Computed values

DFT (PBE) run on fluorite-type PtSn2 [Fm-3m], -2.4% biaxial strain in the (001) plane, other dimensions held (remark: without LO-TO splitting) finished: highest zone-center phonon = 152 cm⁻¹
DFT (PBEsol) run on orthorhombic Mg3O4Zn [#65] (remark: without LO-TO splitting) finished: highest zone-center phonon = 557 cm⁻¹
DFT (PBE) run on rock-salt YN [Fm-3m] (remark: without LO-TO splitting) finished: highest zone-center phonon = 168 cm⁻¹
DFT (PBEsol) run on K3LaBr6 [Fm-3m] (remark: without LO-TO splitting) finished: highest zone-center phonon = 185 cm⁻¹
DFT (PBE) run on hexagonal AlTi [#187], +0.8% (11-20) biaxial strain (remark: without LO-TO splitting) finished: highest zone-center phonon = 328 cm⁻¹
MACE-MPA-0 (machine-learned potential) run on chalcopyrite AgGaSe2 (remark: without LO-TO splitting) finished: highest zone-center phonon = 215 cm⁻¹; vs observed: highest zone-centre phonon = 252 cm⁻¹ (by infrared spectroscopy)
DFT-LDA run on monoclinic HfLi2O3 [#12], +2% (001) biaxial strain (remark: without LO-TO splitting) finished: highest zone-center phonon = 648 cm⁻¹
MACE-MPA-0+D3(BJ) (machine-learned potential) run on Ga2TeSe [R3m] (remark: without LO-TO splitting) finished: highest zone-center phonon = 264 cm⁻¹
PET-MAD-S 1.6+D3(BJ) (machine-learned potential) run on orthorhombic O4TiZr [#65] (remark: without LO-TO splitting) finished: highest zone-center phonon = 801 cm⁻¹; vs observed: O4TiZr (zirconium titanate, Zr/Ti disordered, Pbcn): highest zone-centre phonon = 790 cm⁻¹ (powder, Raman spectroscopy)
DFT (PBEsol) run on orthorhombic AsB3Sb2 [#44], -0.75% (001) biaxial strain (remark: without LO-TO splitting) finished: highest zone-center phonon = 680 cm⁻¹
DFT-LDA run on trigonal MgO2Zn [#156], +3% (11-20) biaxial strain (remark: without LO-TO splitting) finished: highest zone-center phonon = 557 cm⁻¹
DFT (PBEsol) run on Bi2Se2Te, two-dimensional crystal (remark: without LO-TO splitting) finished: highest zone-center phonon = 176 cm⁻¹
optB88-vdW run on matlockite-type BiBrO, uniaxial strain ε = -0.75% along [100] (remark: without LO-TO splitting) finished: highest zone-center phonon = 433 cm⁻¹
GFN1-xTB (tight binding) run on InP, -2% (001) biaxial strain (remark: without LO-TO splitting) finished: highest zone-center phonon = 344 cm⁻¹; vs observed: unstrained InP (zinc blende (B3), F-43m): highest zone-centre phonon = 306.9 cm⁻¹ (confocal micro-Raman)
DFT (PBE) run on tetragonal NbSe8Ta [#89] (remark: without LO-TO splitting) finished: highest zone-center phonon = 252 cm⁻¹
optB88-vdW run on trigonal PtS2 [#164], uniaxial strain ε = +1% along [1-100] (remark: without LO-TO splitting) finished: highest zone-center phonon = 336 cm⁻¹; vs observed: PtS2 (P-3m1): highest zone-centre phonon = 343 cm⁻¹ (film, Raman)
MACE-MPA-0+D3(BJ) (machine-learned potential) run on tetragonal CdO4Sn3 [#99] (remark: without LO-TO splitting) finished: highest zone-center phonon = 484 cm⁻¹
PET-OMat-S (machine-learned potential) run on RuNiSi2 [Pmn21] (remark: without LO-TO splitting) finished: highest zone-center phonon = 469 cm⁻¹
PET-OMat-S (machine-learned potential) run on trigonal Al3InN4 [#156], uniaxially strained by -3.6% along [0001], zero transverse strain (remark: without LO-TO splitting) finished: highest zone-center phonon = 833 cm⁻¹
MACE-MPA-0 (machine-learned potential) run on monoclinic HfO4Ta [#14] (remark: without LO-TO splitting) finished: highest zone-center phonon = 601 cm⁻¹
DFT (PBE) run on monoclinic BiSbSe3 [#9] (remark: without LO-TO splitting) finished: highest zone-center phonon = 190 cm⁻¹
SevenNet-l3i5 (machine-learned potential) run on Li2BiAsF12 [P-1] (remark: without LO-TO splitting) finished: highest zone-center phonon = 653 cm⁻¹
PET-OMAD-S (machine-learned potential) run on tetragonal Al2CuTa [#139] (remark: without LO-TO splitting) finished: highest zone-center phonon = 336 cm⁻¹
optB88-vdW run on cubic AsTi [#225], -1.5% (001) biaxial strain (remark: without LO-TO splitting) finished: highest zone-center phonon = 281 cm⁻¹